Calculated properties

When lithium on the gold site (9-fold site) in Au3BaSi in I4mm (1 out of 15) is calculated with r²SCAN+SOC, the DOS near E_F (about ±0.4 eV) is 0.372 states/eV per atom.
We ran HISS+SOC on the Sb2OS2 (1 0 0) surface in Cmc21 (film 7.7 angstroms in thickness) (remark: doubtful: the cells may differ in a second way, such as a distortion that only some of them made, so their differences needn't come from the stated change) and found that its calculated E_g^dir is 2.470 eV.
We ran r2SCAN on boron on the aluminum site in chalcopyrite AlAgS2 (1 out of 10) and found that its calculated largest gap near E_F is 2.524 eV and its calculated HOMO-LUMO energy gap ΔE_HL is 2.524 eV. In experiments on undoped AlAgS2 (I-42d), the band gap is 3.13 eV (single crystal, room-temperature gap).
When Zn3La3Mg6AsP8 in P31m (near pair) is calculated with DSH+SOC, the calculated largest gap near E_F is 1.087 eV and the calculated HOMO-LUMO energy gap ΔE_HL is 1.087 eV.
We ran r²SCANh on GaInAl2Cu4O8 in C2/m (remark: doubtful: it includes the strain energy of another functional's geometry) and found that its ΔE_mix vs. P2/m Cu2AlGaO4 and P2/m Cu2AlInO4 is 15.43 meV atom⁻¹.
We ran HSEsol on Zn15Rh in P312 and found that its DOS near E_F (about ±0.4 eV) is 0.196 states/eV per atom.
We ran SevenNet-0 (machine-learned potential) on antimony on the tellurium site in Pb6S5Te in P2/m (1 out of 4) and found that its ΔE_sub is 1.0 eV.
We ran PET-OMat-S+D3(BJ) (machine-learned potential) on a neutral P vacancy (site 4 of 6) in GaAl4BP6 in P1 (24-atom cell, from the pure elements) and found that its defect formation enthalpy ΔH_f is 3.2 eV.